Computed values

TiNbAlC [P63mc] / DFT-PBEsol / volume 13.9 Å³ per atom
Co2 Cu1 In1 O4 [C2/m, no. 12], +2% biaxial strain in the (001) plane / DFT-PBE / density of states within about 0.2 eV of the Fermi level 0.485 states/eV per atom / energy relative to the unstrained cell 7.219 meV/atom / mean in-plane stress, positive in tension 4.594 GPa
ordered W0.5Mo0.5N [Pmma, no. 51] / SevenNet-l3i5 (machine-learned potential) / volume 10.2 Å³ per atom
hexagonal zinc sulphide / revPBE+D3 (remark: without LO-TO splitting) / highest zone-center phonon frequency 349 cm⁻¹ [measured: ZnS (F-43m): highest zone-centre phonon 276.9 cm⁻¹ (inelastic neutron scattering at room temperature)]
ordered Sc0.5Ga0.5N [P3m1, no. 156], +1% biaxial strain in the (11-20) plane / BLYP / volume 13.9 Å³ per atom
Co3 F8 Li4 O1 [Cm, no. 8], -2% biaxial strain in the (100) plane / DFT-PBEsol / volume 9.1 Å³ per atom
titanium orthosilicate [Cmmm, no. 65] / GW (G0W0 from LDA) / theoretical band gap 2.88 eV
gold / AM05 / bulk modulus 164 GPa [measured: bulk modulus 173.2 GPa (fcc, 293 K)]
Mn5 Pd3 Pt2 [P2/m, no. 10], +3.6% biaxial strain in the (010) plane, other dimensions held / DFT-PBE / theoretical band gap 0.00 eV
Ag1 Cl2 Cu1 [P3m1, no. 156], +3.6% biaxial strain in the (0001) plane / MACE-MPA-0+D3(BJ) (machine-learned potential) / energy relative to the unstrained cell 4.728 meV/atom / mean in-plane stress, positive in tension 0.983 GPa
Bi1 P1 Se1 Te2 [R3m, no. 160] / PBE+D3(BJ) (remark: without LO-TO splitting) / highest zone-center phonon frequency 263 cm⁻¹
Ba2 Nb1 O6 Ti1 [P4/mmm, no. 123] / MS2 / density of states within about 0.2 eV of the Fermi level 0.202 states/eV per atom
Ge2 Mo1 Si2 W1 [Cm, no. 8] / DFT-PBEsol / theoretical band gap 0.00 eV
magnesium metasilicate [C2/m, no. 12], +1.5% biaxial strain in the (001) plane / DFT-PBEsol / volume 10.3 Å³ per atom [measured: unstrained MgSiO3 (Pbca): volume 10.41 Å³/atom (diffraction)]
Al2 Ga1 In1 N4 [Pm, no. 6], +1.5% shear strain between [001] and [010] / HSE06@PBE / theoretical smallest direct gap 2.727 eV
Cd1 Mg1 S4 Zn2 [P3m1, no. 156] / PBEsol+D3(BJ) / mean electron effective mass 0.17 electron masses